- Al4Te2SeS (P3m1): PBE+D3(BJ) theoretical smallest direct gap 1.315 eV
- h-BN (P63/mmc): HSE06@PBE theoretical smallest direct gap 4.810 eV [experiment: BN (hexagonal (h-BN), P63/mmc): smallest direct gap 6.45 eV (film, doped, 300 K, photocurrent excitation spectroscopy)]
- AlGaIn₂S₅O (Cm, monoclinic): DFT (r2SCAN) theoretical smallest direct gap 1.231 eV
- Zr₂HfS₃Se₃ (P3m1, trigonal), ε = -4.5% along [11-20], all other strain components zero: r²SCAN+D3(BJ) theoretical smallest direct gap 1.108 eV
- Cs₂SiCl₂F₄ (I4/mmm, tetragonal): DFT-LDA theoretical smallest direct gap 5.123 eV
- Pb₂SSe (P-4m2, tetragonal): hybrid DFT (HSE06) theoretical smallest direct gap 1.517 eV [experiment: PbS0.5Se0.5 (alloy, Fm-3m): band gap 0.33 eV (300 K)]
- LiZnPO4 (I-4), +2% uniaxial strain along [001], other dimensions held: HSE06@PBE theoretical smallest direct gap 6.957 eV
- CSi₃O₈ (Fmm2, orthorhombic): HSE06@PBE theoretical smallest direct gap 7.101 eV
- BiSi₂TaO₈ (I-4m2, tetragonal): HSE06@PBE theoretical smallest direct gap 3.117 eV
- AlIn₂Sc₂N₅ (Imm2, orthorhombic), strained +6.75% in shear between [100] and [010]: DFT-LDA theoretical smallest direct gap 1.071 eV
- InBe₂N₂Cl (P-6m2, hexagonal), constrained to the Be₂YN₂Cl lattice: HSE06@PBE theoretical smallest direct gap 2.062 eV
- Bi₄SnTe₇ (P-3m1, trigonal), +0.75% (0001) biaxial strain: HSE06@PBE (remark: doubtful: the step to a band edge, which was taken from another method's bands, may not hold here) theoretical smallest direct gap 0.506 eV
- SnO2 (P42/nmc): GW (G0W0 from PBE) theoretical smallest direct gap 2.169 eV [experiment: SnO2 (rutile, P42/mnm): band gap 3.7 eV]
- TiCe₂O₆ (P-3m1, trigonal): TPSS theoretical smallest direct gap 1.207 eV
- β-Si₃N₄ (P6₃/m, hexagonal), starting from the P63 structure: HSE06@PBE theoretical smallest direct gap 6.033 eV [experiment: Si3N4 (c (cubic), Fd-3m): band gap 4.8 eV]
- ZrHfSi₂O₈ (I-4, tetragonal), -2% uniaxial strain parallel to [001]: hybrid DFT (HSE06) theoretical smallest direct gap 6.380 eV